HfSi₃C₄ [Amm2, #38]; DFT (r2SCAN); bulk modulus B 195 GPa
ordered Mg₂Cd₀.₅Hg₀.₅SnSe₄ [Pm, #6]; PET-MAD-S 1.6 (machine-learned potential); bulk modulus B 41 GPa
MgHg2ZnTe4 [R3m]; MACE-MPA-0 (machine-learned potential); bulk modulus B 36 GPa
Sc₃CrN [Pm3̄m, #221]; DFT (PBEsol) (remark: not the ground state); bulk modulus B 99 GPa
PbGe₂Se₂Te [P3m1, #156]; MACE-MPA-0 (machine-learned potential); bulk modulus B 31 GPa
KZnCl3 [Pm-3m]; DFT (PBEsol); bulk modulus B 42 GPa
CoGa2Al6 [P-62m]; MACE-MPA-0 (machine-learned potential); bulk modulus B 80 GPa
CuMnO₂ [P1̄, #2]; DFT (r2SCAN); bulk modulus B 131 GPa; vs experiment: CuMnO2 (monoclinic distorted delafossite, C2/m): bulk modulus 116 GPa (powder, synchrotron XRD in diamond anvil cell)
Co₆PdGe₄ [P3m1, #156]; SevenNet-0 (machine-learned potential); bulk modulus B 120 GPa
Ti₂Nb₃Ru₅ [P4/mmm, #123]; PET-OMat-S (machine-learned potential); bulk modulus B 218 GPa
LiHfIrGe [F-43m]; MACE-MPA-0 (machine-learned potential); bulk modulus B 204 GPa
hexagonal close-packed Sn; DFT (PBEsol); bulk modulus B 56 GPa; vs experiment: Sn (tetragonal, I41/amd): bulk modulus 55.4 GPa (298 K)